Calculated properties

According to DFT (PBE), Mn4Al13Si4 in #216 has a V/N of 15 Å³ per atom.
According to PET-MAD-S 1.6 (machine-learned potential), ZrTiSi2 in #31 has a V/N of 16 Å³ per atom.
At the DFT (PBEsol) level, Mg2ZnO3 in #12 (-2% biaxial strain in the (001) plane) shows a strain energy E_s of 8.511 meV atom⁻¹ and an avg. in-plane stress (+ = tension) of -7.218 GPa.
At the PET-OMat-S (machine-learned potential) level, Ge3Si5 in Cm (+1.5% biaxial strain in the (100) plane) shows a strain energy E_s of 4.880 meV atom⁻¹ and an avg. in-plane stress (+ = tension) of 2.289 GPa.
At the DFT (PBE) level, La2TiRuO6 in P4/mmm shows a density of states within about 0.2 eV of the Fermi energy of 0.246 states/eV per atom.
According to DFT (PBEsol), niobium monophosphide (NbP) in #225 has a V/N of 16 Å³ per atom.
At the DFT (PBEsol) level, WCr2B3 in #38 (+2% biaxial strain in the (001) plane) shows a density of states within about 0.4 eV of the Fermi energy of 0.681 states/eV per atom, a strain energy E_s of 13.33 meV atom⁻¹ and an avg. in-plane stress (+ = tension) of 11.75 GPa.
At the DFT (PBEsol) level, zinc silicon nitride (ZnSiN2) in #166 (on the lattice of ZnGeN2) shows a C33 of 357.4 GPa, a C44 of 30.36 GPa, a VRH Poisson's ratio of 0.301, an aggregate compressional wave velocity V_P of 6.858 km s⁻¹, a polycrystalline transverse sound velocity of 3.662 km s⁻¹ and a Θ_D (elastic) of 575.5 K.
According to TASK, MoSTe in #160 (at 2 GPa) has an electron effective mass of 0.52 m₀.
At the DFT (PBEsol) level, Mg4CdZnO6 in #164 (-2% uniaxial strain along [11-20]) shows a m_h* (harmonic average over directions) of 1.229 m₀, a strain energy E_s of 3.292 meV atom⁻¹ and a uniaxial tensile stress (negative in compression) of -5.154 GPa.
At the DFT (PBEsol) level, HfCo5NiGe6 in Cmm2 (+2.25% uniaxial strain along [100]) shows a V/N of 13 Å³ per atom.
At the DFT-LDA level, Zr3Ag3Sn2 in P4mm shows a calculated E_g of 0.0 eV.
At the DFT (PBE) level, HfCo4As2 in Pmn21 shows an enthalpy of formation of -0.4 eV atom⁻¹.
According to GFN1-xTB (tight binding), GeSi2C3 in #186 (-0.8% biaxial strain in the (11-20) plane) has an electron effective mass of 0.61 m₀.
At the PET-OMat-S (machine-learned potential) level, Mn6Mg2CN in P4/mmm shows a B_0 of 97 GPa.
At the MACE-MPA-0 (machine-learned potential) level, Sr2ZrTiO6 in #123 shows a V/N of 13 Å³ per atom.
According to MACE-MPA-0 (machine-learned potential), CsCl-type CoSi in Pm-3m has a B_0 of 264 GPa. As measured, CoSi (P213) has a bulk modulus of 207 GPa.
At the DFT (PBEsol) level, TaNbC2 in #164 (remark: doubtful: it includes the strain energy of another functional's geometry) shows a relative energy vs. P3m1 ordering of 1.851 meV atom⁻¹.
At the DFT (PBE) level, Ba2TiSnO6 in Pmm2 (+1.6% uniaxial strain along [001]) shows a V/N of 14 Å³ per atom.
According to PET-OMAD-S (machine-learned potential), InGaAs2 in C2 (P-4m2 order) has a relative energy vs. C2 ordering of 7.032 meV atom⁻¹.
At the WC level, Heusler MnRh2Sn shows a calculated E_g of 0.0 eV.
According to DFT (PBEsol), TiSi3O8 in Cmmm (-2.4% biaxial strain in the (100) plane) has a longest Ti bond length in the first coordination shell of 1.895 angstrom and an out-of-plane strain normal to (100) of 1.101 %.
At the DFT (PBEsol) level, Mn5Ga3Al2 in #12 (no spin) shows a density of states within about 0.4 eV of the Fermi energy of 1.789 states/eV per atom.
According to PET-OMat-S (machine-learned potential), Y3Sc2Al2N7 in R3m has a V/N of 12 Å³ per atom.